compound & space group & system & method & result & experiment \\
\hline
MAX-phase Ti2GaN & - & - & B3LYP & lattice constant a 3.018 Å; lattice constant c 13.327 Å & a = 3 Å \\
C15 ScCo2 & - & - & AM05 & energy of formation -0.35 eV/atom & formation enthalpy = -97.5 kJ/mol (give or take 0.022, by direct synthesis calorimetry) \\
cubic BN & - & on the r2SCAN structure & r2SCAN with independent particles and r2SCAN's gap, at long wavelengths & refractive index 2.10; birefringence 0.000 & refractive index = 2.1 (zinc blende, 300 K, infrared); BN (hexagonal layered (hBN), P63/mmc): size of the birefringence = 0.9 (single crystal, at 250 nm, optically negative, imaging spectroscopic ellipsometry) \\
K3SmAs2S8 & C2/c & - & vdW-DF2 & lattice constant a 10.624 Å; lattice constant b 19.367 Å; lattice constant c 8.922 Å; cell angle β 115.94 degrees & - \\
LaRh & Cmcm & - & RPBE & lattice constant a 4.031 Å; lattice constant b 11.552 Å; lattice constant c 4.235 Å & - \\
KBH4 & P42/nmc & - & revPBE+D3 & computed band gap 6.34 eV & - \\
ErFeO3 & Pnma & - & HSE06+D3 & electronic permittivity 4.96 & - \\
cotunnite (PbCl2) & Pnma & - & PET-OMATPES (a learned potential that was trained on r2SCAN), at its own relaxed structure and not DFT's & energy of formation -1.38 eV/atom & formation enthalpy = -359.1 kJ/mol (C23, 298 K) \\